Simulation summary

optB88-vdW predicts that Lu₃SeS₂ (#164) has a volume of 20.4 Å³ per atom.

r2SCAN+D3(BJ) gives 2H-TaS₂ (#194) (-1.5% uniaxial strain along [11-20]) (remark: without LO-TO splitting) a highest zone-center phonon frequency of 408 cm⁻¹. Experimentally, unstrained TaS2 (2H, P63/mmc) has a highest zone-centre phonon of 400 cm⁻¹ (Raman spectroscopy).

GGA-PBEsol predicts that BaMgSe₂ (#8) has a volume of 26.7 Å³ per atom.

r2SCAN+rVV10 gives In₅AlAs₃P₃ (#156) a formation energy of -0.38 eV per atom.

HSE12s gives Sr₂RuInO₆ (#225) (on the lattice of Sr2RuAlO6) a calculated band gap of 2.85 eV.

HSE gives Ca₂AuSb (#225) a calculated band gap of 0.36 eV.

GGA-PBEsol predicts that In₄P₃As (#156) has a volume of 26.0 Å³ per atom.

GGA-PBEsol gives LaNiSb (#194) a lowest optical phonon at the zone centre (negative if imaginary) of -43.24 cm⁻¹.